First-principles data

With DFT-r2SCAN, we obtain for SrScIO6 in P-31c a bulk modulus of 92 GPa.
Calculations on BaLu2Te4 in Pnma with r2SCAN with the gap of HSE06, with independent particles yield a highest principal long-wave refractive index of 2.76 and an energy of the single oscillator that stands for its dispersion of 4.5 eV.
With DFT-r2SCAN, we obtain for the (1 1 0) surface of K3GaO3 in C2/m, No. 12 a surface energy of 0.48 J/m².
Calculations on Pd7Se2 in P2_1/c, No. 14 with DFT-PBEsol yield a formation energy of -0.18 eV per atom.
With Boltzmann transport at a constant relaxation time (r2SCAN's bands fitted to HSE06's, with spin-orbit coupling), we obtain for SrCa(O2)2 in P4/mmm (temperature: 600, bands: hse06, doping: 19) a Seebeck coefficient with 10¹⁹ holes per cm³ at 600 K from the bands alone of 596 μV/K, a conductivity mass with 10¹⁹ holes per cm³ at 600 K of 2.56 mₑ, a complexity factor with 10¹⁹ holes per cm³ at 600 K of 2.8, a peak power factor with holes at 600 K for 10 fs of 47.3 μW/(cm K²), a peak power factor with holes at 600 K for 10 fs along the best axis of 84.2 μW/(cm K²) and a ratio of the best axis's peak power factor with holes at 600 K to the worst axis's at that doping of 2.9.
With Ziman's formula (on r2SCAN's electron-phonon coupling, with PBEsol's spin-orbit correction), we obtain for TaNb12Al3 in Pmmm, No. 47 a rise of the phonon-limited resistivity with temperature at 300 K of 0.358 % per K.
Calculations on KNaNbOF5 in P4/nmm with DFT-HSE06 yield a computed band gap of 6.50 eV.
Calculations on TiZn2Al in P4/mmm, No. 123 with anisotropic Eliashberg theory in r2SCAN yield a superconducting temperature by anisotropic Eliashberg theory in r2SCAN, with any correction for spin-orbit coupling of 0.0 K.
With DFT-r2SCAN, we obtain for rhombohedral Al4C3 in R-3m a lattice thermal conductivity along a at 300 K by the Boltzmann equation in r2SCAN of 28.53 W/(m K), a lattice thermal conductivity along b at 300 K by the Boltzmann equation in r2SCAN of 28.53 W/(m K), a lattice thermal conductivity along c at 300 K by the Boltzmann equation in r2SCAN of 28.29 W/(m K), a free path beyond which half of the heat is carried at 300 K by the Boltzmann equation in r2SCAN of 53.9 nm, a mean lattice thermal conductivity with one isotope of each element at 300 K by the Boltzmann equation in r2SCAN of 28.50 W/(m K) and a share of the heat-carrying phonons' scattering that is by four-phonon collisions at 300 K by the Boltzmann equation in r2SCAN of 4.0 %.
With Boltzmann equation in PET-OMAD, on a structure that the potential relaxed and DFT didn't, we obtain for Rb2GeS3 in C2/m, No. 12 (temperature: 300) a mean width of the phonons, as a share of their frequency, at 300 K by the Boltzmann equation in a learned potential of 9.17 %.
With DFT-HSE06, we obtain for Ca2InTaO6 in P2_1/c, No. 14 a computed band gap of 5.70 eV.
Calculations on LaMg4Zn2 in Cmmm, No. 65 with DFT-r2SCAN yield a mean ε2 of the transitions between bands from 800 to 2500 nm of 39.7, a mean absorption of a small sphere in water from 700 to 1350 nm of 4.5 μm² per μm³ and a mean absorption of a small sphere in water from 400 to 700 nm of 15.9 μm² per μm³.
Calculations on La5Pb3Se in P6_3/mcm, No. 193 with r2SCAN, intrinsic part, bands filled at 300 K (remark: without its moments) yield a spin Hall conductivity in r2SCAN with the spin along its own flow of 80 ħ/e S/cm and a spin Hall conductivity in r2SCAN of -79 ħ/e S/cm.
Calculations on NiV2Te2O10 in P-1, No. 2 with Boltzmann equation in the hybrid HSE06 yield a share of the lattice thermal conductivity that is tunnelling between modes at 300 K by the Boltzmann equation in HSE06 of 14.90 % and a mean width of the phonons, as a share of their frequency, at 300 K by the Boltzmann equation in HSE06 of 2.83 %.
With r2SCAN, from the Fermi surface, we obtain for VCoSb in F-43m a mean plasma frequency of 1.90 eV.
In experiments on Y3Al5O12 (Ia-3d), the volume is 10.83 Å³/atom (diffraction). Calculations on YAG (Y3Al5O12) in Ia-3d with DFT-r2SCAN yield a volume of 10.8 Å³ per atom.
With an index that was given by hand, we obtain for ErFeIr in Imma (gap: HSE06) (remark: with an index that was given by hand) a mask's difference in best focus between two pitches of 5.9 nm, a thickness for an optical density of 3 at 193 nm of 54 nm, a contrast of the mask's dense lines of 98.4 %, a film's refractive index n at 193 nm of 2.46 and a film's extinction coefficient k at 193 nm of 1.90.
With HSE06 with independent particles, at long wavelengths, we obtain for MgIn2N2 in R-3m, No. 166 a long-wave birefringence by independent particles on HSE06's bands of 0.300 and a long-wave refractive index by independent particles on HSE06's bands of 2.78.
Experimentally, Ge(SO4)2 (phase not stated) has a density of 3.92 g/cm³. With r2SCAN+rVV10, we obtain for Ge(SO4)2 (germanium(IV) sulfate) in C2/c, No. 15 a density of 3.11 g/cm³, an energy above competing phases of 67 meV/atom and a cohesive energy of 4.37 eV/atom.
With AMSET without the carriers' screening of phonons (r2SCAN's bands fitted to HSE06's, with spin-orbit coupling), we obtain for HgZn3Se4 in Pmn2_1, No. 31 a mobility of holes at 600 K by AMSET of 9 cm²/(V s), a peak power factor with holes at 600 K by AMSET of 6.7 μW/(cm K²), a Seebeck coefficient with 10¹⁹ holes per cm³ at 600 K by AMSET of 392 μV/K, a peak figure of merit with holes at 600 K for an assumed lattice of 0.30, a mobility of holes at 600 K by AMSET along the second-best axis of 9 cm²/(V s) and a rate at which polar phonons scatter holes in the pure crystal at 600 K of 208.7 per ps.
Calculations on Sc2BiTe in Pbcm with anisotropic Eliashberg theory in r2SCAN yield a superconducting temperature by anisotropic Eliashberg theory in r2SCAN of 0.0 K.
Calculations on InGa3O6 in P-1, No. 2 with the Bethe-Salpeter equation (on r2SCAN's bands) yield a binding energy of the lowest singlet exciton by the Bethe-Salpeter equation of 0.240 eV, a height of the lowest singlet exciton above the lowest triplet of 16.5 meV, a best-polarised oscillator strength of the first bright exciton of 0.8 per nm³, a total oscillator strength of the first bright exciton of 0.26 per nm³, a separation of the lowest singlet from the first that isn't dark of 0.000 meV and a height of the first bright exciton above the lowest singlet of 0.000 meV.
With r2SCANh, we obtain for Sr2VO4 in I4/mmm, No. 139 a formation energy of -3.08 eV per atom.
Experiment gives Pt5Se4 (luberoite, P21/c) a density of 13.02 g/cm³ (calculated from X-ray cell). Calculations on Pt5Se4 in I4/m, No. 87 with DFT-r2SCAN yield a density of 11.51 g/cm³, an energy above competing phases of 227 meV/atom, a cohesive energy of 4.43 eV/atom and a states at Fermi level of 0.56 per eV per atom.
With Eliashberg theory (on r2SCAN's linear response, with PBEsol's spin-orbit correction), we obtain for GeSbTe3 in R3m a Sommerfeld coefficient γ in r2SCAN, with any correction for spin-orbit coupling of 9.25 mJ/(mol K²), a superconducting temperature by anisotropic Eliashberg theory in r2SCAN, with any correction for spin-orbit coupling of 1.2 K, an electron-phonon coupling λ of 0.59, a superconducting temperature by isotropic Eliashberg theory of 1.1 K, a London penetration depth without defects in r2SCAN, with any correction for spin-orbit coupling of 71 nm and a coherence length without defects in r2SCAN, with any correction for spin-orbit coupling of 440 nm.
Calculations on Nd2O2(O2) in C2/m with DFT-r2SCAN yield a shear modulus of 60 GPa and a Young's modulus of 157 GPa.
Calculations on the (10-11) surface of Mn5Co6Ga in P-3m1, No. 164 with DFT-r2SCAN yield a surface energy of 2.36 J/m².
Calculations on Cs2NdP5O15 in Cc, No. 9 with DFT-r2SCAN (remark: 4f moments left out) yield a magnetic moment of 0.00 μB per atom.
With DFT-r2SCAN, we obtain for MgSeO3 (magnesium selenite) in Pnma, No. 62 a lattice thermal conductivity along a at 300 K by the Boltzmann equation in r2SCAN of 6.28 W/(m K), a lattice thermal conductivity along b at 300 K by the Boltzmann equation in r2SCAN of 6.26 W/(m K), a lattice thermal conductivity along c at 300 K by the Boltzmann equation in r2SCAN of 5.98 W/(m K), a free path beyond which half of the heat is carried at 300 K by the Boltzmann equation in r2SCAN of 23.7 nm, a mean lattice thermal conductivity with one isotope of each element at 300 K by the Boltzmann equation in r2SCAN of 6.29 W/(m K) and a share of the heat-carrying phonons' scattering that is by four-phonon collisions at 300 K by the Boltzmann equation in r2SCAN of 3.9 %.
With DFT-PBEsol, we obtain for ZnIn2SnP4 in I-42m (temperature: 300) a lattice thermal conductivity along c at 300 K by the Boltzmann equation in PBEsol of 38.53 W/(m K).
With HSE06 with independent particles, we obtain for AgTiF6 in P-1, No. 2 a Abbe number on HSE06's bands of 19.1, an electronic permittivity by independent particles on HSE06's bands of 2.45 and an absorption coefficient at 193 nm on HSE06's bands of 24.11 per μm.
With DFT-HSE06, we obtain for KAlSiO4 in P31c a computed band gap of 6.30 eV.